r2SCAN run on Pt4Ti3 (I4/mmm), uniaxial strain ε = +1.6% along [100] finished: density of states within about 0.2 eV of the Fermi level = 0.706 states/eV per atom, energy relative to the unstrained cell = 1.035 meV/atom, uniaxial stress, positive in tension = 1.384 GPa
r2SCAN run on MgLiFrTeSe (C2221) finished: lowest optical phonon at the zone centre (negative if imaginary) = 35.47 cm⁻¹, mean electronic relative permittivity = 4.273, long-wavelength refractive index (mean over directions) = 2.067
PBEsol+DMFT run on InRhIrZr (I-4m2) finished: largest lasting moment of a d shell in the paramagnet = 0.040 μB, largest instantaneous moment of a d shell = 1.192 μB, mass enhancement of the quasiparticles = 1.039
r2SCAN run on Ga2PtRu (P4/mmm) finished: density = 12.88 g/cm³, mean distance to the nearest neighbour = 2.635 Å, lattice constant a = 4.202 Å, lattice constant c = 3.180 Å, mean distance from the Pt site to its 8 nearest neighbours = 2.635 Å
PET-OMat-S (machine-learned potential) run on MgCd2Hg2Se5 (I-4m2) finished: lowest optical phonon at the zone centre (negative if imaginary) = 21.76 cm⁻¹
PBEsol run on RuSe2 (ruthenium diselenide) (Pnnm) finished: volume = 17.9 Å³ per atom; vs measured: RuSe2 (Pa-3): volume 17.41 Å³/atom (diffraction)
GFN1-xTB (tight binding) run on CdPb3Te4 (Pmmm), +2% (001) biaxial strain, out-of-plane dimension fixed finished: lowest optical phonon at the zone centre (negative if imaginary) = -40.60 cm⁻¹
PBEsol+SOC run on Ir9FeCr2 (P-3m1) (remark: doubtful: it includes the strain energy of another functional's geometry) finished: energy of mixing from FeIr3 and CrIr3 in the Pm-3m structure = -3.492 meV/atom